DFT results

B3LYP run on MgO (magnesium oxide) finished: highest Γ phonon frequency (with NAC) = 715 cm-1, longitudinal-optical (LO) phonon frequency at the Brillouin zone center = 715 cm-1; vs measured: zone-centre LO phonon 743 cm⁻¹
LAK run on Cs₄Ge(P₂Se₆)₂ (Pca2₁) finished: heat of formation = -0.67 eV atom⁻¹
revPBE run on CoBr2 (P-3m1) (remark: it relaxed far from the starting structure) finished: atomic volume = 35.6 Å³ per atom
DD-r2SCANH with spin-orbit coupling run on Na₂Ga₂GeS₆ (Fdd2), at the r²SCAN equilibrium geometry finished: calculated bandgap energy = 4.75 eV; vs measured: band gap 3.1 eV